Computed values

GW (G0W0 from r2SCAN) predicts that Bi4Te3S3 in No. 160 has a theoretical direct gap Eg^dir of 0.77 eV, a Z(VBM) of 0.76 and a quasiparticle weight at the conduction band minimum of 0.78. In experiments on Bi2Te1.5S1.5 (alloy, R-3m), the band gap is 0.2 eV (ARPES at 10-80 K).
DFT (r2SCAN) predicts that Y3Sc2Ag3 in No. 71 has a bulk modulus K of 66 GPa.
DFT (r2SCAN) predicts that BaCu3Ge2 in C2/m has a ρλ along the worst axis of 46.9 ×10⁻¹⁶ Ω m².
r2SCAN+rVV10 gives Cs3Sc2NpS6 in No. 12 a hole effective mass along [100] of 2.5 m0 and a hole effective mass along the b axis of 4.0 m0.
r2SCAN+U gives GdMoO4 in No. 141 a number of electrons in occupied 5d states per Gd atom of 1.1, an occupied Gd 5d band center relative to the valence band maximum of -5.34 eV, a number of electrons in occupied 4f states per Gd atom of 7.1, an occupied Gd 4f band center relative to the valence band maximum of -4.72 eV, a number of electrons in occupied 4d states per Mo atom of 3.6 and an occupied Mo 4d band center relative to the valence band maximum of -5.81 eV.
DFT (r2SCAN) predicts that Ba2PdIn3 in No. 8 has an ε2 at 0.5 eV excluding the intraband (Drude) term of 47, an ε2 at 0.75 eV excluding the intraband (Drude) term of 54, an ε2 at 1 eV excluding the intraband (Drude) term of 36, an ε2 at 1.25 eV excluding the intraband (Drude) term of 30, an ε2 at 1.5 eV excluding the intraband (Drude) term of 21 and an ε2 at 2 eV excluding the intraband (Drude) term of 15.
r2SCAN+rVV10 gives CsGd2CuS4 in No. 63 an energy above the ground-state hull of 0.0 meV atom⁻¹, an atomization energy per atom of 5.13 eV atom⁻¹ and a ρ of 5.43 g/cc.
DFT (r2SCAN) gives LaYSc4 in No. 63 a magnetization M of 0.00 Bohr magnetons per atom.
DFT (r2SCAN) gives CaPdGe in No. 62 a volume of 19.8 Å^3/atom.
DFT (r2SCAN) predicts that LaAu2ZnAl2 in No. 164 has a mean Bader atomic volume of lanthanum of 23.0 Å³, a mean Bader atomic volume of gold of 31.4 Å³, a mean Bader atomic volume of zinc of 14.7 Å³ and a mean Bader atomic volume of aluminum of 10.2 Å³.
DFT (r2SCAN) predicts that NaMgBr2Cl in No. 63 has an electron effective mass me* along the a direction of 0.28 m0, an electron effective mass along b of 0.35 m0 and an electron effective mass me* along the c direction of 0.36 m0.
DFT (r2SCAN) predicts that La2SiO5 in C2/c has a number of electrons in occupied 2p states per O atom of 4.9 and an occupied O 2p band center relative to the valence band maximum of -1.78 eV.
DFT (r2SCAN) gives Sr3Rh2Sn4 in No. 12 an ε2 at 3 eV excluding the intraband (Drude) term of 10 and an ε2 at 5 eV excluding the intraband (Drude) term of 5.7.
DFT (r2SCAN) predicts that Ti2TaGe2 in No. 127 has an unscreened free-carrier plasma energy ħω_p of 3.37 eV, a smallest eigenvalue of the unscreened plasma frequency tensor of 3.13 eV, a position of the lowest plasmon resonance of 19.40 eV, a solar absorptivity of the opaque material of 46 %, a daylight transmission at 10 nm thickness of 25 % and a width of the hyperbolic region of 0.00 eV.
DFT (r2SCAN) gives Y6Zn2In in No. 71 a small-sphere absorption in water over the 400–700 nm range of 24 μm²/μm³ and a small-sphere absorption in water over the 700–1350 nm range of 5.3 μm²/μm³.
DFT (r2SCAN) gives WO3 in No. 14 a hole effective mass along [100] of 2.0 m0 and a hole effective mass along the b axis of 2.2 m0.